InAl$_2$N$_3$ (space group Imm2, No. 44), +1.2% (001) biaxial strain by HSE06 hybrid DFT => theoretical E$_g$^dir 2.985 eV
Ba2MgF6 (space group P-3m1) by HSE06 hybrid DFT => theoretical E$_g$^dir 9.731 eV
Hf$_2$TaIrO$_8$ (space group Cmm2, No. 35) by HSE06 hybrid DFT => theoretical E$_g$^dir 2.495 eV
LiGaS$_2$ (space group I$\bar{4}$2d, No. 122) by HISS => theoretical E$_g$^dir 4.770 eV [experiment: LiGaS2 (orthorhombic Pna21): band gap = 4.15 eV (single crystal, optical absorption)]
PbSWO$_6$ (space group P3, No. 143) by HSE06 hybrid DFT => theoretical E$_g$^dir 4.369 eV, reciprocal of the direction-averaged inverse hole effective mass 2.637 m_e, VRH shear modulus G 20.51 GPa, E$_{VRH}$ 52.35 GPa, C$_{11}$ 86.70 GPa, C$_{12}$ 37.11 GPa
InAlSe$_3$ (space group R3c, No. 161), same cell size and shape as InAlS$_3$ by HSE06 hybrid DFT => theoretical E$_g$^dir 2.525 eV
Sr$_2$AgCuO$_4$ (space group C2/m, No. 12) by HSE06 hybrid DFT => theoretical E$_g$^dir 1.685 eV
Al$_6$GaP$_3$As$_4$ (space group R3m, No. 160) by HSE06 hybrid DFT => theoretical E$_g$^dir 2.495 eV, reciprocal of the direction-averaged inverse hole effective mass 0.304 m_e
Na3TeF (space group Pm-3m), at 6 GPa by HSE06 hybrid DFT => theoretical E$_g$^dir 4.257 eV
HgBr (space group I4/mmm, No. 139) by HSE06+D3 => theoretical E$_g$^dir 3.580 eV
ordered Sn$_{0.75}$Ge$_{0.25}$O$_2$ (space group P$\bar{4}$m2, No. 115), at 10 GPa by HSE06 hybrid DFT => theoretical E$_g$^dir 4.090 eV
ordered In$_{0.4}$Ga$_{0.2}$Al$_{0.4}$As (space group I$\bar{4}$m2, No. 119) by evGW@r2SCAN => theoretical E$_g$^dir 1.559 eV
BaAg$_2$SnS$_2$Se$_2$ (space group C2, No. 5) by WC => theoretical E$_g$^dir 0.737 eV
MgZn$_2$Se$_3$ (space group I$\bar{4}$m2, No. 119), -2% (001) biaxial strain by RS-DDH => theoretical E$_g$^dir 2.858 eV
BaSeBr (space group Immm), -3% uniaxial strain along [010] by B3PW91 => theoretical E$_g$^dir 3.157 eV
half-Heusler TaRuSb, under uniaxial strain of +3.6% in the [001] direction, other dimensions fixed by HSE06 hybrid DFT => theoretical E$_g$^dir 2.562 eV
B4N2PAs (space group P3m1) by HSE06 hybrid DFT => theoretical E$_g$^dir 1.446 eV
YZn$_3$N$_3$ (space group P6$_3$/mmc, No. 194) by HSE06 hybrid DFT => theoretical E$_g$^dir 1.823 eV
cubic double perovskite Ba$_2$ScTaO$_6$ by HSE06 hybrid DFT => theoretical E$_g$^dir 4.687 eV [experiment: band gap = 4.66 eV (powder, diffuse reflectance)]
RbKPdBr4 (space group Pmmm), at 3 GPa by r2SCANh => theoretical E$_g$^dir 2.157 eV
4H-SiC (space group P63mc), +3% biaxial strain in the (10-10) plane, other dimensions held by GFN1-xTB (tight binding) => theoretical E$_g$^dir 3.032 eV [experiment: unstrained SiC (3C, F-43m): smallest direct gap = 6.0 eV (298 K)]
CsLiTeCl$_6$ (space group P312, No. 149) by r2SCAN meta-GGA => theoretical E$_g$^dir 3.413 eV
CsLiMgO$_2$ (space group C2/m, No. 12) by HSE06 hybrid DFT => theoretical E$_g$^dir 5.069 eV
ordered Al$_{1.5}$In$_{0.5}$SiO$_5$ (space group Pnn2, No. 34), same cell size and shape as Al$_3$GaSi$_2$O$_{10}$ by HSE06 hybrid DFT => theoretical E$_g$^dir 6.154 eV